## Ru/Co3/Ru2/Pt2/Pd1
spin-polarised PBEsol results
work function W: 5.44 eV
W_sep of the cap: 5.40 J/m2

## annealed (690 °C, 200 s) Ge stack of 80 nm with P at 2×10²⁰ per cm³ atop a substrate with Ga at 5×10¹⁷ per cm³
VASP (LDA) results
active surface doping concentration: 4.20 10¹⁹ cm⁻³

## MgHfN2 (space group R-3m)
r2SCAN meta-GGA results
shear modulus of elasticity: 144 GPa
E-modulus: 347 GPa

## RbMgScF6 (space group F-43m)
r2SCAN meta-GGA results
net magnetic moment μ: 0.00 μB per atom

## BaAgSb (space group P4/nmm), (001) surface
r²SCAN+rVV10 results
γ_surf: 0.40 J/m2

## NdPt3B (space group P4mm)
r2SCAN meta-GGA results
cell volume per atom: 16.4 Å³ per atom
lab value: volume = 16.06 Å³/atom (diffraction)

## Na2CdSiO4 (space group Pc)
HSE06 hybrid DFT results
calculated Eg (direct): 4.27 eV

## ReAl(0 0 1) surface (space group P4/nmm)
GGA-PBE results
γ_surf: 1.73 J/m2

## InP: InP with 2 C and 2 O added, and 1 In and 1 P removed, in charge state −2, structure f449ab
Our DFT code (PBEsol) results
energy difference ΔE with respect to the starting configuration: -3.00 eV

## ZrCd2 (space group I4/mmm)
r2SCAN meta-GGA results
ρ_calc: 8.27 g/cm³
ΔE vs. competing phases: -5 meV/atom
cohesive energy Ec: 2.75 eV atom⁻¹
DOS at the Fermi level: 0.55 per eV per atom

## CaCoGe (space group Pnma)
r2SCAN meta-GGA results
E_f: -0.34 eV atom⁻¹

## Nb4N5 (space group I4/m)
r2SCAN meta-GGA results
E_f: -1.23 eV atom⁻¹

## Ca2Ir (space group Fm-3m)
GGA-PBE results
ρ_calc: 5.55 g/cm³
ΔE vs. competing phases: 121 meV/atom
cohesive energy Ec: 3.92 eV atom⁻¹
DOS at the Fermi level: 0.90 per eV per atom

## GaP doped to 10^16.9 cm⁻³ with zinc and grown at 650 °C with the anion chemical potential a fraction 0.5 of the way from the anion-poor to the anion-rich limit
VASP (PBEsol with hybrid band edges) results
remark: in holes, at the solubility limit
log10 of the doping limit in cm⁻³: 18.53

## KOs2B2 (space group I4/mmm), (001) surface
r2SCAN meta-GGA results
γ_surf: 0.47 J/m2

## GeSi grown at 850 °C with 5% Si and Ga doping of 10^19.9 cm⁻³
HSE (25% exact exchange in Si, 33% in Ge) defect energies with mass action results
remark: an upper limit
base-10 logarithm of the compensating charge per cubic centimeter: 12